Computed values

When monoclinic PtNi₃Si₄ (Pm, No. 6) is calculated with PET-OMat-S (machine-learned potential), the volume is 13 Å³/atom.

As measured, unstrained NiWO4 (P2/c) has an ordered moment of 2.25 μB (single crystal, for Ni, single-crystal neutron diffraction). When monoclinic NiWO₄ (+1.5% biaxial strain in the (001) plane) is calculated with r2SCAN, the largest spin moment on one atom is 1.676 μB, the energy relative to the unstrained cell is 4.036 meV/atom and the mean in-plane stress, positive in tension is 4.246 GPa.